Calculated properties

Mg2Cu3S4Te in R3m, -3% uniaxial strain along [0001] by PET-OMat-S (machine-learned potential) (remark: without LO-TO splitting) => highest-frequency Γ mode without LO–TO splitting 400 cm^-1
PdO2F in C2221 by DFT-PBEsol (remark: without LO-TO splitting) => highest-frequency Γ mode without LO–TO splitting 1061 cm^-1
As4Se2S in R-3m, at 1.5 GPa by r²SCAN+D3(BJ) (remark: without LO-TO splitting) => highest-frequency Γ mode without LO–TO splitting 292 cm^-1
lead cadmium tin selenide PbCdSn2Se4 in Pmmm by DFT-PBEsol (remark: without LO-TO splitting) => highest-frequency Γ mode without LO–TO splitting 145 cm^-1
TaCu2In in Fm-3m, +2% biaxial strain in the (110) plane by DFT-HSE06 (remark: without LO-TO splitting) => highest-frequency Γ mode without LO–TO splitting 187 cm^-1
Pd-In-Sn-Bi compound PdIn2SnBi in P3m1 by DFT-HSE06 (remark: without LO-TO splitting) => highest-frequency Γ mode without LO–TO splitting 150 cm^-1
barium silver antimonide BaAg4Sb2 in R-3m by DFT-HSE06 (remark: without LO-TO splitting) => highest-frequency Γ mode without LO–TO splitting 137 cm^-1
15R-zinc(II) sulfide in R3m, +3.6% uniaxial strain along [11-20], other dimensions held by DFT-r2SCAN (remark: without LO-TO splitting) => highest-frequency Γ mode without LO–TO splitting 329 cm^-1 [observed: unstrained ZnS (F-43m): highest zone-centre phonon = 277 cm⁻¹ (Raman scattering at room temperature)]
CdZn4S3Te2 in R3m, -0.75% biaxial strain in the (11-20) plane by DFT-r2SCAN (remark: without LO-TO splitting) => highest-frequency Γ mode without LO–TO splitting 335 cm^-1
dicobalt nitride (Co2N) in Pnnm, +2.4% biaxial strain in the (001) plane by DFT-PBEsol (remark: without LO-TO splitting) => highest-frequency Γ mode without LO–TO splitting 608 cm^-1
TiIr in Cmmm, +1.5% biaxial strain in the (001) plane, other dimensions held by GAM (remark: without LO-TO splitting) => highest-frequency Γ mode without LO–TO splitting 290 cm^-1
barium iridium zinc nitride Ba2IrZnN in P4/mmm, -1% uniaxial strain along [110] by DFT-HSE06 (remark: without LO-TO splitting) => highest-frequency Γ mode without LO–TO splitting 793 cm^-1
Be2Hg2STe3 in Pmm2, -3% biaxial strain in the (001) plane by PET-OMAD-S+D3(BJ) (machine-learned potential) (remark: without LO-TO splitting) => highest-frequency Γ mode without LO–TO splitting 535 cm^-1
Rh-Pt-Sn compound RhPt2Sn2 in P-3m1 by DFT (LDA) (remark: without LO-TO splitting) => highest-frequency Γ mode without LO–TO splitting 199 cm^-1
AgGaC4P2N2 in Cmm2 by DFT-PBEsol (remark: without LO-TO splitting) => highest-frequency Γ mode without LO–TO splitting 2237 cm^-1
sodium rhodium fluoride NaRhF6 in R-3 by DFT-r2SCAN (remark: without LO-TO splitting) => highest-frequency Γ mode without LO–TO splitting 647 cm^-1